Computed values

Task: estimate the r2SCAN result for Ga2GeTe (space group I-42d).
Answer: net magnetic moment μ 0.00 μ_B/atom

Q: What does r2SCAN+U give for stannite Cu2MnSnS4?
A: The net magnetic moment μ is 0.00 μ_B/atom.
Measurements on Cu2MnSnS4 (I-42m) find a saturation moment per atom of 0.5875 μB (in a saturating field, 1.4 K, vibrating-sample magnetometry).